Task: estimate the the RPA on formation and cohesion (on PBEsol's orbitals) result for cubic Laves phase yttrium dialuminide.
Answer: formation energy by the RPA -0.60 eV per atom and cohesive energy by the RPA 4.08 eV per atom
When it is measured, the formation enthalpy is -160 kJ/mol (give or take 0.026, at 298 K, by high-temperature Calvet calorimetry).